At the PBEsol+DMFT level, Ti2Rh2Co2ZnAl (P4mm, tetragonal) shows a max. long-lived d moment (PM state) of 0.293 Bohr magnetons, a maximum short-time (τ = 0) d-shell moment of 1.576 Bohr magnetons and a quasiparticle mass renormalization of 1.478.

According to MACE-MPA-0 (machine-learned potential), Mn2CuIn3 (P4/mmm) has a mean atomic volume of 18 A^3/atom.

According to PBEsol, Co3GaAl2In (C2/m) (-4.5% biaxial strain in the (001) plane) has a distance from Ga to its farthest first-shell neighbor of 2.461 Å and an ε_⊥ (normal to the (001) plane) of 3.079 %.

According to MACE-MPA-0 (machine-learned potential), TiSn2O6 (P-31m, trigonal) has a shear modulus (VRH average) of 92.40 GPa, a Young's modulus E in the Hill approximation of 234.8 GPa, a C11 of 296.8 GPa, a C12 of 130.3 GPa, a C13 of 115.3 GPa and a C33 of 234.1 GPa.

Experiment gives NaNbO3 (Pm-3m) a volume of 12.24 Å³/atom (diffraction). At the r2SCAN level, sodium niobate (NaNbO3) (Pm-3m, cubic) shows a mean atomic volume of 12 A^3/atom.

Experiment gives unstrained Co2C (Pnnm) a volume of 9.38 Å³/atom (diffraction). According to SevenNet-l3i5 (machine-learned potential), Co2C (Pnnm) (-1.6% uniaxial strain along [001]) has a mean atomic volume of 9 A^3/atom.

According to r2SCAN, CdIn2HfO6 (P-6m2, hexagonal) has a density of electronic states g(E) within roughly 0.2 eV on either side of the Fermi level of 0.104 states/eV per atom.

At the OFR2 level, AgCu2Al4 (R-3m) (at 2 GPa) shows a calculated band gap of 0.0 eV.

According to PBEsol, K3TeO3F3 (R3, rhombohedral) (ε_biax = -1.5% in the (0001) plane) has a strain energy of 1.839 meV/atom and an average in-plane stress (σ_xx + σ_yy)/2 (tensile > 0) of -1.005 GPa.

At the LDA level, InGaB2N4 (P3m1) shows a directionally averaged hole effective mass (harmonic mean) of 0.574 m_0, a shear modulus (VRH average) of 79.81 GPa, a Young's modulus E in the Hill approximation of 214.5 GPa, a C11 of 289.6 GPa and a C12 of 201.2 GPa.

According to rVV10, TiBrI2 (Ama2, orthorhombic) (+1% strain applied along the [010] axis) (remark: doubtful) has a strain energy of 0.259 meV/atom and a uniaxial stress σ (positive in tension) of 0.238 GPa.

According to PBEsol, SrBi2TiO6 (R3, rhombohedral) has a directionally averaged hole effective mass (harmonic mean) of 2.472 m_0.